DFT-r2SCAN gives a disordered solid solution of V₁.₇₅Nb₀.₂₅O₅ (space group C2/c) an atomic volume of 10.5 Å^3/atom.
DFT-r2SCAN predicts that a disordered solid solution of Zn₀.₃₇₅Cu₀.₆₂₅WO₄ (space group P2/c) (remark: The cell didn't keep the structure that is given, since it was strained by 5%, so its values are those of a distorted form) has an atomic volume of 11.0 Å^3/atom.
r2SCAN+rVV10 gives SnGe₇Te₈ (space group R3m) an atomic volume of 27.9 Å^3/atom.
DFT-r2SCAN gives Ce3B2N4 (space group Immm) an atomic volume of 12.9 Å^3/atom. As measured, Ce3B2N4 (Immm) has a volume of 13.40 Å³/atom (diffraction).
r2SCAN+U+rVV10 predicts that CoSeO₃·H₂O (space group P2₁/c) has an atomic volume of 10.8 Å^3/atom.
DFT-r2SCAN predicts that InGa₇O₁₂ (space group P1̄) has an atomic volume of 10.9 Å^3/atom.
r2SCAN+U+rVV10 predicts that PaTiCl6 (space group C2/m) has an atomic volume of 27.0 Å^3/atom.
r2SCAN+rVV10 gives a disordered solid solution of Sn₀.₈₅₇Cr₀.₁₄₃Se₂ (space group P3̄m1) an atomic volume of 25.1 Å^3/atom.
DFT-r2SCAN gives a disordered solid solution of La₁.₅Dy₀.₅O₃ (space group Ia3̄) an atomic volume of 17.5 Å^3/atom.
r2SCAN+rVV10 gives Sr2CoIrSi2 (space group P-4m2) an atomic volume of 23.4 Å^3/atom.
r2SCAN+rVV10 predicts that KTl₂PaBr₈ (space group P2/m) has an atomic volume of 39.7 Å^3/atom.
r2SCAN+rVV10 predicts that AuVO₄ (space group Cc) has an atomic volume of 15.0 Å^3/atom.
DFT-r2SCAN gives telluropalladinite (Pd₉Te₄) an atomic volume of 18.2 Å^3/atom. As measured, it has a volume of 17.66 Å³/atom (diffraction).
r2SCAN+rVV10 gives SnAsSe3 (space group P63mc) an atomic volume of 24.5 Å^3/atom.
r2SCAN+rVV10 predicts that a disordered solid solution of ZnTe₀.₇₅₆S₀.₂₄₄ (space group F4̄3m) has an atomic volume of 25.7 Å^3/atom.
DFT-r2SCAN predicts that a disordered solid solution of Sr₂Mg₀.₇₅Ca₀.₂₅WO₆ (space group I4/m) (remark: The cell didn't keep the structure that is given, since the atoms of one kind of site moved 0.30 Å together, so its values are those of a distorted form) has an atomic volume of 12.8 Å^3/atom.